{"formula": "TiVO4", "sg": "P-421m", "xc": "DFT (PBE)", "V/N [Å³ per atom]": 10.3}
{"formula": "CuInTe2", "sg": "I-42d", "case": "(110) surface, 8.7 Å film", "xc": "HSE06 hybrid DFT", "CBM depth below vacuum [eV]": 3.67}
{"formula": "Ag₃Au", "case": "film with its surfaces parallel to the (111) planes, thickness of about 9 Å, with substitution of the outermost Au by Sn", "xc": "DFT (PBE)", "remark": "doubtful", "mean density of states in a window of roughly ±0.2 eV centred on EF [states/eV per atom]": 0.247}
{"formula": "rutile VO2", "sg": "P42/mnm", "case": "(100) surface, 4.5 Å film", "xc": "DFT (PBEsol)", "work function Φ [eV]": 5.39, "experimental value": "VO2 (P21/c): work function = 4.81 eV"}
{"formula": "tetragonal Li₂Mg₃As₂Se", "sg": "P4/mmm", "case": "Sb(Mg) (9-fold site), 8.33% Sb doping", "xc": "DFT (PBEsol)", "mean density of states in a window of roughly ±0.4 eV centred on EF [states/eV per atom]": 0.210}
{"formula": "awaruite (Ni₃Fe)", "xc": "DFT (PBE)", "E_f [eV atom⁻¹]": -0.09}
{"formula": "FeS", "sg": "P4/nmm", "case": "sheet, 2 layers", "xc": "rev-vdW-DF2", "remark": "doubtful", "mean density of states in a window of roughly ±0.2 eV centred on EF [states/eV per atom]": 0.521}
{"formula": "monoclinic ordered Ba₀.₅Sr₀.₅Cd₂P₂", "sg": "C2/m", "xc": "PET-MAD-S 1.6 (machine-learned potential)", "V/N [Å³ per atom]": 24.9}
{"formula": "rhombohedral SbFeO₃", "sg": "R3c", "case": "neutral V(Fe), supercell of 30 atoms", "xc": "DFT (PBEsol)", "largest local spin magnetic moment μ_spin [Bohr magnetons]": 3.730}
{"formula": "wurtzite InN", "sg": "P63mc", "case": "Cd substituting for In, 5.56% Cd", "xc": "WC", "remark": "doubtful", "total spin magnetic moment of the cell [Bohr magnetons]": 0.000, "largest local spin magnetic moment μ_spin [Bohr magnetons]": 0.000}
{"formula": "trigonal CdZn₂S₂Se", "sg": "P3m1", "case": "Au(Zn) (next to 3 S and 1 Se), on 1 of 8 sublattice sites", "xc": "MACE-MPA-0 (machine-learned potential)", "ΔE_sub [eV]": 1.90}
{"formula": "rock-salt MnO", "sg": "Fm-3m", "case": "(001) surface, 17.4 Å film", "xc": "DFT (PBEsol)", "remark": "not the ground state", "specific surface energy [J/m²]": 0.63}
{"formula": "fluorite-type platinum dialuminide (110) surface", "sg": "Fm3̄m", "case": "10.5 Å thick", "xc": "PW91", "remark": "doubtful: it includes the strain energy of another functional's geometry", "specific surface energy [J/m²]": 1.31}
{"formula": "bulk Janus 3R-MoSSe", "case": "two-dimensional (2D) nanosheet, 1 layer thick", "xc": "PBE+D3(BJ)", "remark": "doubtful", "IP [eV]": 5.97}
{"formula": "rutile germanium dioxide", "sg": "P4₂/mnm", "case": "P(O), 6.25% P doping", "xc": "r2SCAN meta-GGA", "cell length a [Å]": 4.544, "c-axis lattice parameter [Å]": 2.929, "doped-site bond distance d_avg, averaged over the 3 nearest neighbours [Å]": 2.173, "per-atom volume change ΔV/V0 [%]": 7.786}
{"formula": "Sc3GaBAl3N8", "sg": "Pm", "xc": "WC", "CBM effective mass [m₀]": 0.32}
{"formula": "FeSi-type cobalt monosilicide", "case": "Fe(Co), 12.5% Fe doping", "xc": "DFT (PBE)", "remark": "doubtful: the moment doesn't fit the electron count, so bands are partly filled on this k-mesh", "theoretical energy gap between occupied and unoccupied states [eV]": 0.000}
{"formula": "trigonal Co₂Ni (0001) surface", "sg": "P3̄m1", "case": "6.0 Å thick", "xc": "r2SCAN meta-GGA", "mean density of states in a window of roughly ±0.2 eV centred on EF [states/eV per atom]": 1.283, "spin polarization near the Fermi level [%]": -79.04, "largest local spin magnetic moment μ_spin [Bohr magnetons]": 1.976}
{"formula": "orthorhombic ordered CuIn₀.₅Al₁.₅", "sg": "Fmm2", "case": "neutral In(Cu), relative to the pure elements, supercell of 36 atoms", "xc": "PET-MAD-S 1.6 (machine-learned potential)", "ΔEf [eV]": 1.78}
{"formula": "rhombohedral Lu₄ScGaAl₂O₁₂", "sg": "R3", "xc": "HSE06 hybrid DFT", "remark": "doubtful: it includes the strain energy of another functional's geometry", "energy of mixing ΔE_mix (reference states: Lu₂GaAlO₆ and Lu₂ScAlO₆, both in space group R3) [meV atom⁻¹]": 2.776}
{"formula": "tetragonal Al₃P₂As", "sg": "I4̄m2", "case": "Ti(Al) (next to 4 P), on 1 of 15 sublattice sites", "xc": "DFT-LDA", "total spin magnetic moment of the cell [Bohr magnetons]": 1, "largest local spin magnetic moment μ_spin [Bohr magnetons]": 0.597}
{"formula": "SnTe5", "case": "sheet", "xc": "DFT (PBE)", "work function Φ [eV]": 4.88}
{"formula": "SrCd2As2", "sg": "P-3m1", "case": "(0001) surface, 7.3 Å film", "xc": "revTPSS", "CBM depth below vacuum [eV]": 3.61}
{"formula": "cubic Na₃SbO₃", "sg": "I4̄3m", "case": "neutral V(Sb), supercell of 28 atoms", "xc": "DFT (PBEsol)", "average nearest-neighbor outward relaxation at the defect site [Å]": 0.263, "largest displacement of a host atom [Å]": 0.264}
{"formula": "NbSe2", "sg": "P63/mmc", "case": "sheet, 1 layer", "xc": "DFT-LDA", "work function Φ [eV]": 5.78, "experimental value": "NbSe2 (P63/mmc): work function = 5.9 eV"}
{"formula": "orthorhombic TaFeP (001) surface", "sg": "Pnma", "case": "10.3 Å thick", "xc": "DFT (PBEsol)", "remark": "doubtful", "specific surface energy [J/m²]": 3.33}
{"formula": "monoclinic ordered Rb₀.₅Na₀.₅HO", "sg": "Pm", "case": "neutral V(O) (6-fold site), supercell of 36 atoms", "xc": "HSE06@PBE", "theoretical largest spacing between adjacent energy levels near the Fermi level [eV]": 3.549, "theoretical energy gap between occupied and unoccupied states [eV]": 3.549}
{"formula": "α-tantalum", "xc": "DFT (PBE)", "bulk modulus K [GPa]": 197, "experimental value": "bulk modulus = 191 GPa (bcc)"}
{"formula": "trigonal BiSbI₆", "sg": "P312", "case": "two-dimensional (2D) nanosheet, layer count 2", "xc": "PBE0@PBE", "theoretical direct band gap [eV]": 3.404}
{"formula": "monoclinic Hf₂WTiC₄ (010) surface", "sg": "C2/m", "case": "7.9 Å thick", "xc": "DFT (PBE)", "theoretical band gap [eV]": 0.00}
{"formula": "orthorhombic Ga₃PAs₂", "sg": "Imm2", "xc": "DFT (PBE)", "theoretical direct band gap [eV]": 0.579}
{"formula": "VNbO4", "sg": "I-4m2", "case": "(100) surface, 7.7 Å film", "xc": "DFT (PBEsol)", "mean nearest-neighbor separation [Å]": 1.899, "slab thickness d between the centres of the outermost atoms [Å]": 6.246, "shortest interatomic contact [Å]": 1.817}